Calculated properties

HSE06 run on SrAlNbO5 (#15), (110) surface plane, Al termination above O, from the bulk band edges finished: ionization potential (IP) = 9.49 eV
r²SCAN+rVV10 run on In2AsP (#115), (100) surface plane, InP termination above InAs, from the bulk band edges finished: ionization potential (IP) = 5.22 eV
r²SCAN+rVV10 run on Ag2CdSiSe3S (#8), (001) surface plane, half a layer of Ag termination above Se, from the bulk band edges finished: ionization potential (IP) = 5.18 eV
HSE06 run on Li7NbO6 (#146), (11-26) surface plane, 2 O termination above Li4NbO, from the bulk band edges finished: ionization potential (IP) = 6.09 eV
r2SCAN run on CaAgPO4 (Cmcm), (001) surface, ending in half a plane of Ca over O, from the bulk band edges finished: ionization potential (IP) = 4.43 eV
r²SCAN+rVV10 run on AgGaTeSe (#9), (010) surface plane, GaSe termination above AgTe, from the bulk band edges finished: ionization potential (IP) = 5.38 eV
HSE06 run on Ba2YNbO6 (Fm-3m), (100) surface, ending in YNbO4 over O, from the bulk band edges finished: ionization potential (IP) = 6.10 eV
r2SCAN run on BaLa2MnS5 (I4/mcm), (101) surface, ending in S over BaMn, from the bulk band edges finished: ionization potential (IP) = 4.39 eV
HSE06 run on CaCu2O3 (#59), (001) surface plane, Ca termination above O, from the bulk band edges (remark: The ionisation energy lies outside the usual range, so it may be wrong) finished: ionization potential (IP) = 2.56 eV
r²SCAN+U run on BaMnP2O7 (#2), (010) surface plane, 2 O termination above Mn, from the bulk band edges finished: ionization potential (IP) = 6.11 eV
r2SCAN run on KLiBeF4 (#173), (10-10) surface plane, LiBeF2 termination above F, from the bulk band edges finished: ionization potential (IP) = 9.05 eV
r²SCAN+U run on TaMoO4 (Cmmm), (111) surface, ending in 2 O over TaMo, from the bulk band edges finished: ionization potential (IP) = 5.39 eV
HSE06 run on Cu2MgSnS4 (I-42m), (102) surface, ending in Cu2MgSnS4 over Cu2MgSnS4, from the bulk band edges finished: ionization potential (IP) = 6.07 eV
r2SCAN run on Rb4CuSi2O7 (#2), (1-21) surface plane, O (out of SiO) termination above Si (out of SiO) and RbO, from the bulk band edges finished: ionization potential (IP) = 3.75 eV
r2SCAN run on tetragonal ZrOS (#129), (100) surface plane, ZrOS termination above ZrOS, from the bulk band edges finished: ionization potential (IP) = 6.04 eV
r²SCAN+rVV10 run on tetragonal TlS (I4/mcm), (110) surface, ending in half a plane of Tl over S, from the bulk band edges finished: ionization potential (IP) = 4.51 eV
r2SCAN run on β-Sr2SiO4, (010) surface plane, half a layer of Sr2O2 termination above Sr, from the bulk band edges finished: ionization potential (IP) = 4.49 eV
r2SCAN run on La4Ga2O9 (P21/c), (011) surface, ending in O over O and 2 Ga, from the bulk band edges finished: ionization potential (IP) = 5.73 eV
r2SCAN run on Sr3HfTi2O9 (P-3m1), (10-12) surface, ending in half a plane of O over Sr3HfTi2O3, from the bulk band edges finished: ionization potential (IP) = 6.39 eV
r²SCAN+rVV10 run on KZnSb (P63/mmc), (11-24) surface, ending in KZnSb over KZnSb, from the bulk band edges finished: ionization potential (IP) = 3.82 eV
r²SCAN+rVV10 run on MgCdTe2 (Pmc21), (100) surface, ending in MgTe over CdTe, from the bulk band edges finished: ionization potential (IP) = 5.77 eV
r2SCAN run on Ba3Sc2O6 (I4/mmm), (001) surface, ending in O over Ba, from the bulk band edges finished: ionization potential (IP) = 4.00 eV
HSE06 run on FeAlF6 (#148), (10-14) surface plane, F termination above F and FeAlF2, from the bulk band edges finished: ionization potential (IP) = 13.07 eV
r2SCAN run on SiC (#186), (10-12) surface plane, C termination above Si (out of SiC), C, C, half a layer of Si, Si (out of SiC), SiC (out of SiC2), C, C, 2 Si, Si (out of SiC), 2 C, C, Si, 2 Si (out of Si2C) and SiC, from the bulk band edges finished: ionization potential (IP) = 6.21 eV [measured: SiC (phase not stated): ionisation energy 6.5 eV (approximate value)]
HSE06 run on Na2TiCl4 (#55), (010) surface plane, Cl termination above Ti, from the bulk band edges finished: ionization potential (IP) = 4.81 eV
HSE06 run on zincochromite (ZnCr2O4), (110) surface plane, half a layer of O termination above half a layer of Cr, half a layer of O and ZnCrO2, from the bulk band edges finished: ionization potential (IP) = 7.00 eV
HSE06 run on corundum (Al2O3), (01-12) surface plane, O termination above Al, from the bulk band edges finished: ionization potential (IP) = 8.00 eV
HSE06 run on Mg3MoO6 (#146), (11-20) surface plane, O termination above 2 O, from the bulk band edges finished: ionization potential (IP) = 8.66 eV
HSE06 run on α-Ge3N4, (11-20) surface plane, half a layer of N termination above Ge, from the bulk band edges finished: ionization potential (IP) = 8.29 eV
HSE06 run on Cd4OS3 (#31), (010) surface plane, Cd termination above S, from the bulk band edges finished: ionization potential (IP) = 6.49 eV
r2SCAN run on LaF3 (#59), (010) surface plane, half a layer of F termination above LaF, from the bulk band edges finished: ionization potential (IP) = 8.73 eV [measured: LaF3 (P-3c1): ionisation energy 11.7 eV (film, ultraviolet photoemission threshold)]
HSE06 run on C6H2Cl3OTl (#15), (001) surface plane, H termination above Cl, from the bulk band edges finished: ionization potential (IP) = 5.53 eV